cubic LaFeO3 in Pm-3m by HSE06 → largest single-site spin moment (m_max) 4.259 μB [experimental value: LaFeO3 (Pnma): ordered moment = 3.77 μB (powder, for Fe, time-of-flight neutron diffraction)]
trigonal NiPtCoFe₃ in P3m1 by LDA → largest single-site spin moment (m_max) 2.426 μB
R-phase bismuth iron oxide, +2% axial strain in the [0001] direction by PBEsol → largest single-site spin moment (m_max) 3.629 μB, strain energy 1.545 meV per atom, uniaxial stress (+ tensile, − compressive) 2.365 GPa [experimental value: unstrained BiFeO3 (perovskite, R3c): ordered moment = 3.7 μB (for Fe, neutron diffraction)]
β-Mn2V2O7 in C2/m, +1.2% uniaxial strain along [010] by PBE → largest single-site spin moment (m_max) 4.131 μB, strain energy 0.425 meV per atom, uniaxial stress (+ tensile, − compressive) 0.949 GPa [experimental value: unstrained Mn2V2O7 (alpha, triclinic, P-1): ordered moment = 5.19 μB (single crystal, for Mn, 4 K, single-crystal neutron diffraction refinement)]
hexagonal AlGaMn₂O₅ in P6₃/mmc by r²SCAN → largest single-site spin moment (m_max) 4.450 μB
monoclinic Cr₄Sr₂O₉F₂ in C2/m by r²SCAN → largest single-site spin moment (m_max) 2.250 μB
ScAu2FeO4 in C2/m, -0.5% biaxial strain in the (001) plane by PBE0 → largest single-site spin moment (m_max) 4.204 μB
tetragonal MnTiSr₂O₆ in P4/mmm, +4.5% shear, axes [110] and [001] by LDA (remark: not the ground state) → largest single-site spin moment (m_max) 2.499 μB, strain energy 8.557 meV per atom, shear stress component 5.528 GPa
cubic MnAl in Pm-3m by PBEsol (remark: not the ground state) → largest single-site spin moment (m_max) 1.530 μB [experimental value: MnAl (τ, P4/mmm): ordered moment = 1.94 μB (for Mn)]
double perovskite Mn₂LaBaO₆ by PBE+U → largest single-site spin moment (m_max) 3.630 μB
rhombohedral CoMnO₃ in R-3 by PBEsol → largest single-site spin moment (m_max) 2.647 μB
MnCr2O4 in Fd-3m by r²SCAN → largest single-site spin moment (m_max) 4.385 μB
CuGaF4 in Cmmm, on the lattice of CuInF4 by PW91 → largest single-site spin moment (m_max) 0.116 μB
triclinic NaMnO₂ (sodium manganese(III) oxide) in P-1, (001) in-plane biaxial strain of -2.4% by PBE+U → largest single-site spin moment (m_max) 3.758 μB [experimental value: unstrained NaMnO2 (P-1): ordered moment = 2.92 μB (for Mn, neutron powder diffraction)]
rhombohedral MnNi₃Na₃O₈ in R-3m by PBE+U → largest single-site spin moment (m_max) 3.120 μB
monoclinic NbTiVO₆ in Cm, (001) in-plane biaxial strain of +1.5% by PBE → largest single-site spin moment (m_max) 1.654 μB, strain energy 4.440 meV per atom, ⟨σ_∥⟩ (tension positive) 4.260 GPa